DFT results

PBEsol+DMFT predicts that NbSi2O6 [#162] (+1.5% [0001] uniaxial strain) has a max. long-lived d moment (PM state) of 0.938 μB and a max. d-shell μ_inst of 1.475 μB. EAM (force field) predicts that Ti2PdNi3Al2 [#156] (-1% [1-100] uniaxial strain) has a strain-induced change in total energy of 0.199 meV/atom and a longitudinal stress in uniaxial tension (+) or compression (−) of -0.411 GPa. PBEsol predicts that CrMn2Co [#225] ((110) biaxial strain, ε_∥ = +2.4%, ε_⊥ = 0) (remark: doubtful) has a net magnetization of 1.21 μB/atom. PBEsol+D3(BJ) gives C5H3I2N [Fmm2] (at 2 GPa) a cell volume per atom of 13.2 Å^3/atom. As measured, C5H3I2N (Fmm2) at ambient pressure has a volume of 16.30 Å³/atom (148 K, diffraction). HSE06 predicts that SrCaY4O8 [#216] has a theoretical bandgap of 5.56 eV. HSE12s predicts that Cd2Ge3 [#12] has a density of states within about 0.2 eV of the Fermi energy of 0.394 states/eV per atom. HSEsol+SOC predicts that ordered Hf0.2Zr0.8Zn [#123] (+1.6% [100] uniaxial strain) has a density of states within about 0.2 eV of the Fermi energy of 0.188 states/eV per atom. r²SCAN gives ordered Mg0.8Hg0.2Se [#166] a conduction-band effective mass of 0.32 m_0. PBEsol+D3 gives CO2 [#136] (remark: doubtful) a hole effective mass (harmonic mean over directions) of 3.836 m_0. r²SCAN+rVV10 predicts that C4H7N3Se2 [#14] (remark: doubtful: the cells may differ in a second way, such as a distortion that only some of them made, so their differences needn't come from the stated change) has a theoretical bandgap of 1.03 eV. rev-vdW-DF2 predicts that ordered Sn0.5Ge2.5N4 [#216] has a hole effective mass (harmonic mean over directions) of 0.982 m_0. LDA gives Li2YScSe4 [#10] a hole effective mass (harmonic mean over directions) of 0.516 m_0, a VRH shear modulus G of 35.42 GPa, an E_Hill of 87.44 GPa, a Poisson's ratio from the Hill-averaged bulk and shear moduli of 0.234 and a longitudinal wave velocity of the polycrystalline aggregate of 4.644 km/s. PBEsol+D3 gives Bi7SbTe12 [#6] a hole effective mass (harmonic mean over directions) of 0.268 m_0. r²SCAN predicts that Cs2RuCl2Br4 [#139] has a maximum local spin moment of 1.580 μB. PET-OMat-S (machine-learned potential) gives In3Al2P2N2As [#6] an E_form of -0.22 eV atom⁻¹. r²SCAN gives Ir7Pt [Fmm2] (+3% uniaxial strain along [001]) a cell length a of 5.442 Å, a lattice parameter b of 8.841 Å, a lattice parameter c of 9.758 Å, a calculated density of 21.79 g/cc, a mean NN distance of 2.709 Å and a minimum first-shell distance around Pt of 2.721 Å.